Simulation summary

GGA-PBE gives cubic Hg3PO4Br (P2_13, no. 198) a V/N of 16.3 Å^3/atom. CHGNet 0.3.0 (machine-learned potential) gives monoclinic Pt4GeSi3 (Pm, no. 6) (+0.8% uniaxial strain along [010]) a V/N of 16.3 Å^3/atom. r²SCAN predicts that LiLa2FeO6 (R-3) (+2.4% biaxial strain in the (0001) plane) has a V/N of 11.6 Å^3/atom. GFN1-xTB (tight binding) predicts that orthorhombic InB7P8 (Pmm2, no. 25) (at 6 GPa) (remark: doubtful: it relaxed to a cell whose proportions differ from the given one's by over 8%) has a V/N of 14.5 Å^3/atom. r²SCAN gives full-Heusler LiIrGa2 (+1.5% biaxial strain in the (001) plane) a V/N of 13.8 Å^3/atom. In the lab, unstrained LiIrGa2 (Fm-3m) shows a volume of 13.53 Å³/atom (diffraction). PET-OMat-S+D3(BJ) (machine-learned potential) predicts that Rb2Pd3Se4 (Fddd) (+1% uniaxial strain along [010]) has a V/N of 26.3 Å^3/atom. GFN1-xTB (tight binding) gives β-Si3N4 (P6_3/m, no. 176) (+1.5% biaxial strain in the (11-20) plane) a V/N of 11.5 Å^3/atom. In the lab, unstrained Si3N4 (P63/m) shows a volume of 10.39 Å³/atom (200 K, diffraction). GGA-PBE predicts that tetragonal PbVO4 (I4_1/amd, no. 141) has a V/N of 14.6 Å^3/atom. RPBE predicts that zinc-blende ZnSe (F-43m) has a V/N of 24.5 Å^3/atom. In the lab, it shows a volume of 22.55 Å³/atom (diffraction). LDA gives Ge2ZrSnO6 (R3m) (at 9 GPa) a V/N of 12.6 Å^3/atom. GGA-PBEsol predicts that B2PSb (R3m) has a V/N of 14.7 Å^3/atom. rVV10 gives GeSi2C2Sn (P3m1) a V/N of 16.0 Å^3/atom.